| formula | space group | case | method | remark | result | lab value |
|---|---|---|---|---|---|---|
| orthorhombic ordered Sn0.5Si2.5C | No. 38 | - | GFN1-xTB (tight binding) | - | bulk modulus B_0 115 GPa | - |
| Hf4C3N | Pm-3m | - | PBE | - | mean atomic volume 12.4 Å³ per atom | - |
| rhombohedral GaVC2 | No. 160 | - | PET-OMat-S (machine-learned potential) | - | elastic stiffness constant C44 37.22 GPa; ν_VRH 0.356; speed of sound (longitudinal, polycrystalline) 6.719 km s⁻¹; speed of sound (shear waves, polycrystal) 3.179 km s⁻¹; Debye characteristic temperature from elastic data 461.9 K | - |
| orthorhombic GaB2As3(110) surface | No. 36 | 16.1 Å film | HSEsol | - | VBM depth below vacuum 5.16 eV | - |
| Si(001) surface | - | 6.8 Å film, hydrogen-capped | PET-OMAD-S (machine-learned potential) | - | surface energy γ relative to the bulk crystal and gas-phase H2 0.414 J/m² | - |
| wurtzite MgTe | P63mc | (11-20) surface, 11.5 Å film | HSE06@PBE | - | calculated bandgap energy 3.34 eV | bulk MgTe (β, wurtzite, P63mc): band gap = 3.49 eV (direct) |
| Ta2O5 | Cmmm | (010) surface, 19.3 Å film | PBEsol | - | VBM depth below vacuum 5.62 eV | - |
| GaP(110) surface | - | 11.7 Å film | HSE06@PBE | - | VBM depth below vacuum 5.76 eV | ionisation energy = 6.01 eV ((110) face) |
| trigonal Si6Sn5Ge | No. 157 | - | SevenNet-l3i5 (machine-learned potential) | - | formation energy 0.18 eV per atom | - |
| hexagonal MoPI | No. 186 | Te on the I site, 1 in 8 | LDA | - | near-Fermi-level density of states (DOS, window half-width ≈ 0.4 eV) 0.320 states/eV per atom | - |
| rhombohedral Bi2FeRuO6 | No. 146 | - | PBEsol | doubtful: it includes the strain energy of another functional's geometry | ΔH_mix relative to BiRuO3 (R3c) and BiFeO3 (R3c) -3.876 meV/atom | - |
| CdMg3SeTeS2 | Pmm2 | - | PET-MAD-S 1.6 (machine-learned potential) | - | bulk modulus B_0 49 GPa | - |
| tetragonal TiNbRuAl2(110) surface | No. 107 | 4.3 Å film | PET-OMat-S (machine-learned potential) | - | E_surf 1.62 J/m² | - |
| orthorhombic ScInAl2O6 | No. 44 | - | PBE | - | mean atomic volume 10.1 Å³ per atom | - |
| orthorhombic CoNiB2 | No. 38 | - | PET-OMat-S (machine-learned potential) | - | formation energy -0.29 eV per atom | - |
| orthorhombic ordered Zr0.5Ti0.5O2 | No. 26 | - | PBEsol | - | cell parameter a 3.854 Å; cell length b 9.362 Å; c-axis lattice parameter 6.125 Å | - |
| monoclinic ordered AlAs0.8Sb0.2 | No. 8 | - | PBE | - | calculated maximum gap around the Fermi energy 0.659 eV; calculated electronic gap between occupied and empty levels 0.659 eV | - |
| orthorhombic ordered Ta0.25Nb0.75O2(010) surface | No. 65 | 7.0 Å film | LDA | - | near-Fermi-level density of states (DOS, window half-width ≈ 0.2 eV) 0.550 states/eV per atom | - |
| trigonal MgCd2Zn3O6 | No. 156 | neutral Zn vacancy defect (site 3 of 3), 36-atom cell | HSEsol | - | calculated maximum gap around the Fermi energy 0.659 eV; calculated electronic gap between occupied and empty levels 0.000 eV | - |
| monoclinic ordered AgAsS1.5Te1.5 | No. 8 | - | r²SCAN | - | near-Fermi-level density of states (DOS, window half-width ≈ 0.4 eV) 0.313 states/eV per atom | - |
| C54 TiSi2(010) surface | - | 4.1 Å film | PBE | - | work function 4.46 eV | TiSi2 (Fddd): work function = 4.53 eV (photoemission in ultrahigh vacuum) |
| trigonal ordered CdSe0.5Te0.5(11-20) surface | No. 156 | 6.8 Å film | HSE06@PBE | - | calculated bandgap energy 2.31 eV | - |
| theta-CuGa2 | P4/mmm | - | LDA | - | near-Fermi-level density of states (DOS, window half-width ≈ 0.4 eV) 0.240 states/eV per atom | - |
| orthorhombic ordered In0.5Ga0.25Al0.25As0.25P0.75 | No. 25 | - | PBE | - | mean separation ⟨d⟩ between phosphorus and its 4 closest neighbors 2.492 Å | - |